First-principles data

With B3LYP, we obtain for BaGd2CuO5 [Pnma] (remark: of the electrons alone, at long wavelengths) a refractive index (RI) of 2.08 and a Δn of 0.0774.
When MnAs (P63/mmc) is measured, the ordered moment is 2.7 μB (NiAs type, powder, for Mn, 293 K, magnetic form factor extrapolated to zero scattering vector, neutron diffraction) and the ordered moment is 0.23 μB (NiAs type, for As, induced, antiparallel to Mn moment, neutron diffraction). With r2SCAN, we obtain for α-MnAs a m_spin(Mn) of 3.73 μ_B and a m_spin(As) of 0.17 μ_B.
Measurements on Zn2PN3 (Cmc21) find a band gap of 4.2 eV (powder, N K-edge X-ray emission and absorption spectroscopy). Calculations on wurtzite-derived Zn2PN3 (on the r2SCAN structure) with r2SCANh yield a calculated energy band gap of 3.94 eV.
Experiment gives Cr (Im-3m) a shear modulus of 121 GPa (treated as isotropic solid), a Young's modulus of 279 GPa (300 K, bulk), a Poisson's ratio of 0.21 (bcc), a C11 of 346 GPa (single crystal) and a C12 of 66 GPa (single crystal). With r2SCAN+D4, we obtain for Cr [Im-3m] an isotropic shear modulus of 125 GPa, a polycrystalline Young's modulus E of 273 GPa, a polycrystalline Poisson's ratio ν of 0.0898, an elastic constant C11 of 316 GPa, an elastic constant C12 of 8.8 GPa and an elastic constant C13 of 8.8 GPa.